lithium copper titanium oxide (LiCuTiO3) (space group R3c) | HSE06 | volume: 9.5 Å3/atom
hafnium tantalum nitride (Hf2TaN2) (space group R3m) | PBEsol | volume: 13.0 Å3/atom
YScTe2S2 (space group P1) | r2SCAN | volume: 26.3 Å3/atom
Po1 Se3 (space group P2/m) | optB86b-vdW | volume: 27.3 Å3/atom
NiWO4 (space group P-1) | r2SCAN+U | volume: 12.5 Å3/atom; vs experimental value: NiWO4 (P2/c): volume = 10.65 Å³/atom (diffraction)
copper palladium telluride (CuPdTe) (space group Pnma) | r2SCAN | volume: 18.4 Å3/atom
Ga4GeSe4 (space group I-4) | r2SCANh | volume: 24.4 Å3/atom
magnesium vanadium oxide (Mg3V2O8) (space group Cmce) | HSE06 | volume: 11.0 Å3/atom
Ge2 N10 Sc3 Ti4 (space group P-1) | r2SCAN | volume: 10.8 Å3/atom
silver cadmium gallium telluride (AgCd2GaTe4) (space group I-42m) | r2SCAN+rVV10 | volume: 32.3 Å3/atom
Ti3Nb2Al intermetallic (space group Cmmm) | r2SCAN | volume: 17.2 Å3/atom
thallium lanthanum iodide (TlLa2I2) (space group P-3m1) | r2SCAN+rVV10 | volume: 39.1 Å3/atom
Al4 Fe2 Ga2 Ru9 Ta1 (space group P-1) | r2SCAN | volume: 13.5 Å3/atom
bismuth titanium oxide (Bi4Ti3O12) (space group R-3) | r2SCAN | volume: 12.1 Å3/atom; vs experimental value: Bi4Ti3O12 (Fmmm): volume = 12.97 Å³/atom (diffraction)
neodymium cadmium sulfide (Nd2Cd6S9) (space group P31m) | r2SCAN | volume: 26.5 Å3/atom
Na3Ca5Bi6 intermetallic (space group R3) | PBEsol | volume: 31.1 Å3/atom
beta-LiAl (space group Fd-3m) | r2SCAN | volume: 15.9 Å3/atom
Si2C3H6 (space group Fd-3m) | HSE06 | volume: 16.8 Å3/atom
Hf2 O6 Te1 (space group P21/c) | r2SCAN+D4 | volume: 12.4 Å3/atom
Lu2 P1 Se1 (space group I41/amd) | r2SCAN+rVV10 | volume: 21.3 Å3/atom
Hf3CoRh2Bi3 intermetallic (space group I-4m2) | r2SCAN | volume: 20.9 Å3/atom
C3 Mo4 N3 Ta2 (space group Amm2) | r2SCAN | volume: 10.4 Å3/atom
SrMg2Si2O7 (space group Cmcm) | r2SCAN | volume: 13.4 Å3/atom
Ac3 H4 N3 Sr2 (space group I4/mmm) | r2SCAN | volume: 18.4 Å3/atom